Simulation summary

According to EAM (force field), ordered W0.625Mo0.375 (space group Pm) has a volume per atom of 16.6 Å3/atom.
According to GGA-PBEsol, In2SnGeBi2 (space group Pm) has a volume per atom of 26.4 Å3/atom.
At the GGA-PBEsol level, Lu2O2Se (space group P-3m1) shows a volume per atom of 15.9 Å3/atom.
According to GGA-PBEsol, Nb3Al5 (space group Pmmm) has a volume per atom of 16.1 Å3/atom.
At the MACE-MPA-0 (machine-learned potential) level, MnPSe (space group Pmn2_1) (remark: doubtful: it relaxed to a cell whose proportions differ from the given one's by over 8%) shows a volume per atom of 15.8 Å3/atom.
At the PET-OMAD-S (machine-learned potential) level, InGa3P3As (space group Cm) shows a volume per atom of 22.0 Å3/atom.
At the MACE-MPA-0 (machine-learned potential) level, Ir4SbAs3Te4 (space group Cm) shows a volume per atom of 21.7 Å3/atom.
According to AM05, ordered CdS0.75Se0.25 (space group I4/mmm) has a volume per atom of 20.5 Å3/atom.
According to PET-OMat-S (machine-learned potential), Li2Sr2PSb (space group P-6m2) has a volume per atom of 25.3 Å3/atom.
According to PET-OMat-S (machine-learned potential), Ba3V2O8 (space group R-3m) ((0001) plane strained biaxially by -1.5%) has a volume per atom of 16.4 Å3/atom. As measured, unstrained Ba3V2O8 (R-3m) has a volume of 15.79 Å³/atom (diffraction).
At the HSE level, Pt3Si2 (space group R-3m) shows a volume per atom of 16.1 Å3/atom.
According to HSE, WRhPtNi (space group I-4m2) has a volume per atom of 13.5 Å3/atom.